DFT results

Within DFT-r2SCAN, CrNiC (Pmm2, No. 25) is found to have a maximum magnetic moment on an individual atom of 0.97 μ_B, a magnetisation μ0M of 0.21 T, a magnitude of the spin polarization at the Fermi level of 39 % and a FM stabilisation energy against the most favourable competing order of -7 meV per magnetic atom. Ta4WFe (P4/mmm, No. 123) was studied in DFT-r2SCAN, where its magnetic moment per atom equals 0.00 μB/atom. (NO2)Zr2(AsO4)F6 (I41md) was studied in DFT-r2SCAN, where its mass density equals 2.18 g/cm^3 and its cohesive energy Ec equals 5.05 eV per atom. La2PdSiO6 (Pnma, No. 62) was studied in r²SCAN+rVV10, where its calculated direct gap Eg^dir equals 2.31 eV. Co12Rh3Pt (Imm2) was studied in DFT-r2SCAN, where its formation energy per atom equals -0.02 eV per atom. Lu2MoO5 (C2/m, No. 12) was studied in DFT-r2SCAN, where its volume per atom equals 12.7 Å³ per atom. TiSe2 (titanium(IV) selenide) (R3m, No. 160) was studied in r²SCAN+rVV10, where its volume per atom equals 22.1 Å³ per atom. As measured, TiSe2 (P-3m1) has a volume of 21.80 Å³/atom (diffraction). AgZnBSe3 (P6_3/m, No. 176) was studied in r²SCAN+rVV10, where its magnetic moment per atom equals 0.00 μB/atom.